Calculated properties

With DFT (PBEsol), we obtain for iron monoboride (space group Pnma) (collinear AFM, moments changing sign from one (010) plane to the next) a magnetization M of 0.0 μB per atom. In experiments on FeB (Pnma), the saturation moment per atom is 0.56 μB (extrapolated to 0 K).

With DFT (PBE), we obtain for copper gallium oxide (space group P3m1) a magnetization M of 0.0 μB per atom.

Calculations on Co2NiCu2 (space group R3m) (-0.5% biaxial strain in the (0001) plane) with DFT (PBEsol) yield a DOS within ~0.2 eV of E_F of 0.756 states/eV per atom, a spin polarization P close to the Fermi level of -54.00 %, a largest atomic spin magnetic moment of 1.600 Bohr magnetons, a strain energy per atom of 0.784 meV atom⁻¹ and an avg. in-plane stress (+ = tension) of -2.306 GPa.

Calculations on WGeSi2O8 (space group P3m1) with DFT (r2SCAN) yield a formation enthalpy of -2.3 eV/atom.

Calculations on Al4HfTiO10 (aluminum hafnium titanium oxide) (space group Amm2) (under biaxial strain of +2.4% in the (001) plane) with DFT (r2SCAN) yield a unit-cell parameter a of 10.15 angstrom, a lattice parameter b of 3.696 angstrom, a lattice constant c of 9.290 angstrom, a ρ_calc of 4.710 g/cm3, a mean nearest-neighbour (NN) spacing of 1.874 angstrom and a min. O–1NN distance of 1.799 angstrom.

With HSE06@PBE, we obtain for Ga4Se3S (space group P3m1) (+5.4% shear strain between [11-20] and [0001]) a calculated VBM–CBM gap of 1.6 eV.

With PBE+SOC, we obtain for K2HgO2 (potassium mercury oxide) (space group I4/mmm) a V/N of 21 Å3/atom. In the lab, K2HgO2 (I4/mmm) shows a volume of 21.42 Å³/atom (diffraction).

Calculations on the Fe-Co-Ni compound FeCoNi (space group Pmm2) with SevenNet-l3i5 (machine-learned potential) yield a V/N of 11 Å3/atom.

Calculations on SnGeS2Te2 (space group Pm) (pressure: 1.5 GPa) with PBE+D3(BJ) yield a distance from S to its farthest first-shell neighbor of 2.591 angstrom and a volume change of -5.670 %.

Calculations on bcc cobalt with BLYP yield a magnetization M of 1.7 μB per atom. When it is measured, the saturation moment per atom is 1.41 μB (bcc).

With DFT (PBE), we obtain for Ge2SiN4 (space group P2_1/m) (under biaxial strain of -3% in the (001) plane) (remark: doubtful) a harmonic mean of the directional hole effective masses of 5.243 mₑ and a strain energy per atom of 26.58 meV atom⁻¹.

Calculations on Y6ScAlN8 (yttrium scandium aluminum nitride) (space group C2/m) with DFT-LDA yield a V/N of 13 Å3/atom.

Calculations on TaVS8 (tantalum vanadium sulfide) (space group P422) (constrained to the TaNbS8 lattice) with DFT (PBEsol) yield a spin polarization P close to the Fermi level of 10.78 %.

With DFT (PBE), we obtain for B3AsSb2 (space group I-4m2) a calculated VBM–CBM gap of 0.7 eV.

With DFT (PBEsol), we obtain for Ni4Ti4GeSi3 (space group Pm) (+6.75% [010]/[001] shear strain) a DOS within ~0.4 eV of E_F of 0.531 states/eV per atom, a strain energy per atom of 21.50 meV atom⁻¹ and a shearing stress (τ) of 7.849 GPa.

Calculations on LiNbO3-type magnesium metastannate with PET-OMat-S (machine-learned potential) yield a V/N of 12 Å3/atom.